{"formula": "tetragonal SnCdTeSe", "sg": "P4/mmm", "case": "pressurized to 3 GPa", "xc": "OFR2", "volume [Å³ per atom]": 25.5}
{"formula": "rhombohedral CB₄Cl₆O", "sg": "R3m", "case": "pressurized to 0.5 GPa", "xc": "rev-vdW-DF2", "volume [Å³ per atom]": 20.1, "measured": "CB4Cl6O (R3m) at ambient pressure: volume 22.69 Å³/atom (292 K, diffraction)"}
{"formula": "GeSb2Se2Te2", "sg": "R-3m", "case": "at 1 GPa", "xc": "r2SCAN", "volume [Å³ per atom]": 26.4}
{"formula": "tetragonal Zr₄CoGa", "sg": "P4/mcc", "xc": "PET-OMat-S (machine-learned potential)", "volume [Å³ per atom]": 19.5}
{"formula": "tetragonal Pt₂Si", "sg": "I4/mmm", "xc": "PBEsol", "volume [Å³ per atom]": 15.4, "measured": "volume 15.49 Å³/atom (diffraction)"}
{"formula": "monoclinic C₆N₆O₃", "sg": "P2₁/c", "xc": "r2SCAN+D3(BJ)", "volume [Å³ per atom]": 13.0, "measured": "volume 13.90 Å³/atom (293 K, diffraction)"}
{"formula": "trigonal Co₃Zn₂Sn", "sg": "P3̄m1", "xc": "r2SCAN", "volume [Å³ per atom]": 12.5}
{"formula": "trigonal Sn₂Ge₃C", "sg": "P3m1", "xc": "HSE06", "volume [Å³ per atom]": 22.4}